Computed values

Q: What does DFT-PBEsol give for substitutional zirconium on the yttrium site (Zr_Y) in MgYRh in P31m (1 in 9)?
A: The average DOS within approximately ±0.4 eV of the Fermi level is 0.580 states/eV per atom.

Task: estimate the DFT-HSE06 result for substitutional sodium on the strontium site (Na_Sr) in Sr2AgAuO4 in C2/m (1 in 6).
Answer: calculated maximum gap around the Fermi energy 2.372 eV and calculated E_LUMO − E_HOMO 0.000 eV

Task: estimate the DFT-r2SCAN result for Fe2Ni5 in C2/c.
Answer: average DOS within approximately ±0.4 eV of the Fermi level 0.832 states/eV per atom, near-E_F spin polarization -66.94 % and maximum spin magnetic moment on a single atom 3.107 Bohr magnetons

Task: estimate the DFT-PBEsol result for Ti5GeSb2 in I4/mcm.
Answer: lowest zone-center optical phonon frequency (negative if imaginary) 73.70 cm-1

Q: What does DFT-HSE06 give for GdTe2 in P4/nmm?
A: The magnetic moment is 2.34 μB per atom.

Q: What does HISS give for a (11-20)-oriented corundum-type In2O3 surface in R-3c (8.3 Å film)?
A: The E_vac − E_CBM is 5.24 eV.
Experiment gives In2O3 (Ia-3) an electron affinity of 4.45 eV.

Q: What does DFT-r2SCAN give for substitutional selenium on the sulfur site (Se_S) (5-fold site) in SnGe3S2Te2 in Pm (1 in 8)?
A: The ΔE_sub is 0.02 eV.

Task: estimate the vdW-DF2 result for the (110) surface of Mg4La2PtAg in Amm2 (5.8 Å film).
Answer: average DOS within approximately ±0.2 eV of the Fermi level 0.866 states/eV per atom

Q: What does EAM (force field) give for TiCoAl in Cmcm (remark: doubtful: it relaxed to a cell whose proportions differ from the given one's by over 8%)?
A: The bulk modulus B is 124 GPa.

Task: estimate the DFT-r2SCAN result for the (010) surface of CuPS in Pnma (8.8 Å film).
Answer: work function φ 5.12 eV

Task: estimate the r2SCAN+SOC result for Sn substituting for As in TaNbCAs in P-3m1 (1 in 8).
Answer: ΔE_sub 1.86 eV

Q: What does HSEsol give for a (010)-oriented KNO2 surface in P21/c (14.3 Å film)?
A: The calculated E_g^dir is 4.277 eV.

Q: What does DFT-r2SCAN give for a (101)-oriented VW4Si3 surface in I4/mcm (10.7 Å film)?
A: The mean NN distance is 2.507 Å, the geometric slab thickness excluding atomic radii is 9.405 Å and the shortest interatomic contact is 2.441 Å.

Task: estimate the HSE12s result for substitutional aluminum on the cobalt site (Al_Co) (site 2 of 4) in Co3Cu in P-6m2 (16.7% Al) (remark: doubtful: the cell isn't fully relaxed).
Answer: average DOS within approximately ±0.4 eV of the Fermi level 0.304 states/eV per atom, near-E_F spin polarization -25.79 %, total magnetic moment per cell 10.06 Bohr magnetons and maximum spin magnetic moment on a single atom 2.368 Bohr magnetons

Task: estimate the DFT-PBEsol result for a neutral missing aluminum atom (v_Al) (next to 1 N) in Al5NP4 in I-4 (30-atom cell, from the pure elements).
Answer: E_f 4.77 eV

Q: What does rev-vdW-DF2 give for CrSiTe3 in R-3?
A: The magnetic moment is 0.60 μB per atom.
When it is measured, the saturation moment per atom is 0.56 μB (single crystal, 2 K, vibrating sample magnetometry).

Q: What does DFT-HSE06 give for substitutional germanium on the aluminum site (Ge_Al) (next to 4 Ag and 8 Al) in Ag6Al5 in Cm (1 in 15)?
A: The ΔE_sub is 0.48 eV.

Task: estimate the DFT-r2SCAN result for substitutional molybdenum on the tungsten site (Mo_W) (site 4 of 4) in NbW4AlN6 in P3m1 (6.25% Mo) (remark: doubtful: the cells may differ in a second way, such as a distortion that only some of them made, so their differences needn't come from the stated change).
Answer: a 2.984 Å, unit cell dimension c 18.26 Å, mean distance between the dopant and its 4 nearest neighbours 2.041 Å and ΔV_atom/V_atom 0.123 %

Task: estimate the PET-OMat-S (machine-learned potential) result for substitutional cadmium on the indium site (Cd_In) in LaScIn in P4/nmm (1 in 8).
Answer: ΔE_sub 0.66 eV

Task: estimate the DFT-PBEsol result for Ta3NbCo8 in Imm2.
Answer: cell volume per atom 12.2 A^3/atom

Task: estimate the r2SCAN+D3(BJ) result for a (110)-oriented Zr2NbAg surface in P4/mmm (4.8 Å film).
Answer: work function φ 3.87 eV

Q: What does DFT-r2SCAN give for Y substituting for Sr in SrCuTeF in P4/nmm (25% Y)?
A: The a is 4.226 Å, the unit cell dimension c is 9.032 Å, the mean distance between the dopant and its 4 nearest neighbours is 2.377 Å and the ΔV_atom/V_atom is -2.516 %.

Task: estimate the HSE06+D3(BJ) result for a sheet of YPSe4 in P-1 (1 layer).
Answer: ionization energy 6.62 eV

Q: What does TM give for a (0001)-oriented MgIr2Sn2 surface in P-3m1 (10.8 Å film)?
A: The work function φ is 4.58 eV.